Simulation summary

crystal; symmetry; system; method; remark; total magnetic moment per atom [Bohr magnetons per atom]; lab value
Co5FePt6; Immm, orthorhombic; -; r2SCAN; -; 1.34; -
CaCuFeGe2; I-4m2, tetragonal; -; AM05; not the ground state; 0.44; -
CrNi9Rh2; P4/mmm, tetragonal; -; PBEsol; -; 0.27; -
Mn4NbTi; F-43m, cubic; -; LDA; -; 0.25; -
Cr2N5TiW2; P-6m2, hexagonal; ordered, space group P-6m2, 10% unlike pairs; r2SCAN; -; 0.25; -
Fe5SiSn2; Cmmm, orthorhombic; -; HSE06; not the ground state; 1.15; -
CrF6V; R-3, rhombohedral; -; B3PW91; -; 0.62; -
FeCo5Mg2; I4/mmm; -; LDA; -; 1.11; -
Ni4Sn; R-3m, rhombohedral; same cell size and shape as Cu4Sn; PBEsol; -; 0.37; -
Ba4O8RuTi; Cmmm, orthorhombic; -1.5% uniaxial deformation along [010], cell otherwise fixed; LDA; -; 0.14; -
Mn6CAs2; P-31m; at 10 GPa; r2SCAN; -; 0.63; -
CrN6Nb3Zr2; P3m1, trigonal; -; r2SCAN; -; 0.21; -
EuAg2Ga2; I4/mmm; -; WC; -; 1.39; -
GaRu3; Fm-3m, cubic; -; LDA (VWN); -; 0.24; -
CoGeMn; P63/mmc, hexagonal; -; r2SCAN; -; 1.36; saturation moment per atom 0.9267 μB (hexagonal Ni2In-type, literature measurement)
Mn6STe5; R3, rhombohedral; under uniaxial strain of +0.8% in the [11-20] direction; r2SCAN; -; 0.00; -
Co2PtTi; P21/m, monoclinic; -; BEEF-vdW; -; 0.53; -
Se5V2; P21/m, monoclinic; -; rev-vdW-DF2; -; 0.17; -
CoLiRbSe2; I-4m2, tetragonal; -; PBEsol; not the ground state; 0.54; -
Cu2HfMnS4; I-42m, tetragonal; +1% isotropic strain within the (010) plane; LC-ωPBE; -; 0.00; -
Fe8MnNi3; Pmmm, orthorhombic; -; MS1; -; 2.32; -
Ce2S2Te; P-3m1, trigonal; same cell size and shape as Lu2S2Te; PBEsol; -; 0.39; -
CoCu; R-3m, rhombohedral; at a pressure of 2 GPa; PBEsol; -; 0.77; -
Fe2V3; P4/mmm, tetragonal; -; r2SCAN; doubtful; 0.29; -